Computed values

ordered PbS₀.₅Se₀.₅ [P4/mmm], (110)-plane biaxial strain: +1.2%
functional: PBEsol+SOC
cell volume per atom: 27 Å³/atom

VMoN2 [P-6m2]
functional: DFT (PBEsol)
remark: without LO-TO splitting
top zone-centre optical mode: 647 cm⁻¹

GaInPSb [Pmm2], (100)-plane biaxial strain: +2.4%
functional: r2SCAN meta-GGA
cell volume per atom: 28 Å³/atom

LaIn₃ intermetallic [Pm-3m]
functional: DFT (PBEsol)
density: 7.755 g cm⁻³
average nearest-neighbor distance ⟨d_NN⟩: 3.320 Å
unit-cell edge length a: 4.695 Å
average of the 12 shortest interatomic distances from the In site: 3.320 Å
expt.: a = 4.732 Å

silver titanium manganese fluoride (Ag₆TiMn₂F₁₈) [P-3m1]
functional: PBE+U
cell volume per atom: 15 Å³/atom

copper bismuth fluoride (CuBiF₄) [R-3m]
functional: SevenNet-0 (machine-learned potential)
remark: without LO-TO splitting
top zone-centre optical mode: 382 cm⁻¹

Sc5AlIn2N8 [P2], -1.5% biaxial strain in the (001) plane
functional: DFT (PBEsol)
directionally averaged hole effective mass (harmonic mean): 0.522 m_e
ΔE vs. the undeformed cell: 7.921 meV/atom
average in-plane normal stress (+ tensile, − compressive): -7.492 GPa

NaCl-type barium telluride, -3% axial strain in the [111] direction
functional: B3PW91
calculated band gap E_g: 2.3 eV

calomel (mercurous chloride), biaxially strained by +2% in the (100) plane, cell otherwise fixed
functional: SevenNet-0+D3(BJ) (machine-learned potential)
ΔE vs. the undeformed cell: 3.904 meV/atom
average in-plane normal stress (+ tensile, − compressive): 1.046 GPa

rubidium telluride (Rb₂Te) [P6₃/mmc]
functional: GW (G₀W₀@LDA)
calculated E_g (direct): 2.753 eV

grattarolaite (Fe3PO7) [R3m], -1.5% biaxial strain in the (0001) plane
functional: DFT (PBE)
remark: not the ground state
magnetization M: 1.4 μB/atom

NaBiS2 [P4/mmm], at 3 GPa
functional: r2SCAN meta-GGA
volume strain ε_V: -4.284 %

InAl₂AsBi₂ [Cm]
functional: PET-MAD-S 1.6 (machine-learned potential)
bulk modulus K: 48 GPa

Ge6SSe2Te3 [C2], +1% biaxial strain in the (001) plane, other dimensions held
functional: DFT (PBE)
ΔE vs. the undeformed cell: 0.896 meV/atom
average in-plane normal stress (+ tensile, − compressive): 0.732 GPa

copper chloride (Cu₂Cl₃) [R-3c]
functional: DFT-LDA
cell volume per atom: 17 Å³/atom

scandium silver titanium oxide (ScAgTi₂O₆) [I-42m]
functional: DFT (PBEsol)
remark: doubtful
electron effective mass: 1.45 m_e

Ga₆N₅P [Cm]
functional: GFN1-xTB (tight binding)
bulk modulus K: 86 GPa

ordered MoS₀.₇₅Se₁.₂₅ [P3m1]
functional: HSE03
calculated E_g (direct): 1.441 eV

chalcopyrite AgInS2 [I-42d], +2% biaxial strain in the (110) plane
functional: DFT (PBEsol)
calculated E_g (direct): 0.241 eV
expt.: unstrained AgInS2 (chalcopyrite, I-42d): band gap 1.9 eV (direct, at unspecified low temperature, electroreflectance)

vacancy-ordered double perovskite K2PtBr6 [Fm-3m]
functional: DFT (PBE)
remark: without LO-TO splitting
top zone-centre optical mode: 225 cm⁻¹
expt.: highest zone-centre phonon 251 cm⁻¹ (cubic, powder, infrared and INS)

thallium rhenium sulfide (TlReS₄) [I4₁/amd], external pressure of 2 GPa
functional: HSE06@PBE
calculated E_g (direct): 1.583 eV

Ni₂AuAg intermetallic [C2/m], ferromagnetic
functional: r2SCAN+rVV10
magnetization M: 0.3 μB/atom

Sn2S3Se [Imm2], -1.2% uniaxial strain along [100]
functional: DFT (PBEsol)
remark: doubtful
directionally averaged hole effective mass (harmonic mean): 0.466 m_e

fluorite-type nickel disilicide
functional: r2SCAN meta-GGA
D(E) averaged from about 0.2 eV below to about 0.2 eV above E_F: 0.272 states/eV per atom
mean magnitude of the group velocity on the Fermi surface: 6.766 10⁵ m/s